First-principles data

Within Boltzmann equation in r2SCAN+U, with Ga's mass set to 52, α-copper gallium oxide (temperature: 300, mass of: Ga, mass: 52.0) is found to have a relative coherence contribution to the lattice thermal conductivity at 300 K (BTE, r2SCAN+U, mass of one element modified) of 0.55 %, a relative contribution of four-phonon processes to the scattering of heat-carrying modes at 300 K, from the r²SCAN+U Boltzmann transport equation with the atomic mass of one element modified of 14.0 %, a mean free path above which phonons carry half of the heat at 300 K (Boltzmann transport equation, r²SCAN+U, altered mass for one element) of 89.0 nm, a κ<sub>L</sub> along a at 300 K (r2SCAN+U BTE, one element's mass changed) of 25.39 W/mK, a κ<sub>ph</sub> along b (300 K, Peierls–Boltzmann equation, r²SCAN+U, mass substitution on one element) of 25.39 W/mK and a lattice thermal conductivity along the c axis at 300 K (BTE, r2SCAN+U, one element's mass altered) of 45.52 W/mK. Within HSE, Ag2ZnSnS4 [I-42m] is found to have a calculated minimum direct energy gap of 1.36 eV. Within r2SCAN+rVV10, Laves phase KBi<sub>2</sub> is found to have an a-axis plasma frequency of 6.82 eV, a plasma frequency along the b axis of 6.82 eV, a c-axis plasma frequency of 6.82 eV and a ħω_p (largest principal component) of 6.82 eV. a (121)-oriented Nb<sub>4</sub>V<sub>2</sub>Si<sub>5</sub> surface [No. 72] was studied in r²SCAN, where its work function Φ equals 4.16 eV. Cd17Tl2 [R-3m] was studied in r²SCAN, where its net magnetic moment μ equals 0.00 μB per atom. Gd<sub>4</sub>Te<sub>7</sub> [No. 111] was studied in r²SCAN (remark: the magnetic order is undecided), where its maximum atomic magnetic moment μ<sub>max</sub> equals 7.06 Bohr magnetons, its saturation magnetic polarisation J<sub>s</sub> equals 0.00 T, its absolute value of the spin polarization at E<sub>F</sub> equals 0.00 % and its ferromagnetic stabilization energy relative to the lowest competing magnetic order equals -2 meV per magnetic atom. Within r2SCAN+rVV10, NaSn<sub>4</sub>Se<sub>8</sub> [No. 166] is found to have an a-axis plasma frequency of 2.77 eV, a plasma frequency along the b axis of 2.77 eV, a c-axis plasma frequency of 1.22 eV and a ħω_p (largest principal component) of 2.77 eV. Within r2SCAN0, calcium ferrite-type CaAl2O4 [Pnma] is found to have a net magnetic moment μ of 0.00 μB per atom. ScAl<sub>3</sub>N<sub>4</sub> [No. 31] was studied in r²SCAN, where its density equals 3.35 g/cm3, its energy relative to competing phases equals 112 meV per atom and its E<sub>coh</sub> per atom equals 5.90 eV atom⁻¹. PdTe<sub>5</sub> [No. 10] was studied in the Boltzmann equation for a metal (on r2SCAN's electron-phonon coupling, with PBEsol's spin-orbit correction), where its r2SCAN electron mean free path at 300 K, including any spin-orbit correction equals 4.7 nm, its phonon-limited electrical resistivity at 300 K equals 53.22 μΩ cm, its ρ(300 K) for 8 nm × 8 nm wire (r2SCAN, SOC-corrected where applicable) equals 58.4 μΩ cm, its Drude relaxation time at 300 K (r2SCAN, with any spin-orbit correction) equals 6.3 fs, its r2SCAN electrical resistivity anisotropy ratio (max/min, including any SOC correction) equals 5.19 and its electrical resistivity due to phonon scattering at 300 K in the direction of highest conductivity (r²SCAN plus any spin-orbit coupling correction) equals 38.85 μΩ cm. Within r2SCAN, for the best-conducting or the mean polarisation, SrPtIn [No. 62] (wavelength: 827, thickness: 10) (remark: above a zero of ε1 at 6.48 eV that is too damped to count) is found to have a lowest plasmon energy ħω_p (highest-conductivity or averaged polarization) of 11.47 eV. VW2MnB4 [Imm2] was studied in r²SCAN, where its atomic volume equals 9.6 Å³ per atom. Within r²SCAN, CuSeO<sub>4</sub> (copper(II) selenate) [No. 62] is found to have a maximum atomic magnetic moment μ<sub>max</sub> of 0.69 Bohr magnetons, a saturation magnetic polarisation J<sub>s</sub> of 0.00 T and a ferromagnetic stabilization energy relative to the lowest competing magnetic order of -12 meV per magnetic atom. Experimentally, it has an ordered moment of 0.9 μB (for Cu, give or take 0.1, at 7.2 K, by neutron diffraction, on a powder). Within HSE, HfTeO<sub>5</sub> [No. 15] is found to have a calculated minimum direct energy gap of 4.21 eV, a density of 7.37 g/cm3 and an energy relative to competing phases of -38 meV per atom. zinc silicate-III was studied in r²SCAN, where its high-frequency dielectric constant ε<sub>∞</sub> (r2SCAN) equals 3.01. DyAuTl<sub>2</sub> [No. 139] was studied in anisotropic Eliashberg theory in r2SCAN, where its anisotropic Eliashberg T<sub>c</sub> (r2SCAN) equals 1.7 K. a (10-1)-oriented Mo<sub>3</sub>MnB<sub>4</sub> surface [No. 6] was studied in r²SCAN, where its specific surface energy equals 2.72 J m-2. Cu<sub>2</sub>HgGeSeS<sub>3</sub> [No. 8] was studied in r²SCAN, where its formation energy per atom equals -0.35 eV atom⁻¹. Tm<sub>3</sub>NiSi<sub>3</sub> [No. 12] was studied in r2SCAN, from the optical spectrum, where its conduction-electron plasma energy equals 2.46 eV. Within r2SCANh, delafossite LuAgO2 [R-3m] is found to have an atomic volume of 15.6 Å³ per atom. rock-salt manganese(II) sulfide was studied in r²SCAN, where its B<sub>0</sub> equals 84 GPa. Measurements on it find a bulk modulus of 74 GPa (powder, X-ray diffraction in a diamond anvil cell). Within r²SCAN, YbPtP [No. 187] is found to have a density of 11.57 g/cm3, an energy relative to competing phases of 15 meV per atom and an E<sub>coh</sub> per atom of 5.07 eV atom⁻¹. Within r2SCAN with the coupling to phonons, Y<sub>3</sub>Se<sub>2</sub>S<sub>2</sub> [No. 12] is found to have an electronic heat capacity coefficient calculated with r2SCAN, after any correction for spin-orbit interaction of 5.04 mJ/(mol K²). Within GGA-PBEsol, Ga<sub>2</sub>GeTe [No. 122] is found to have a B<sub>0</sub> of 51 GPa.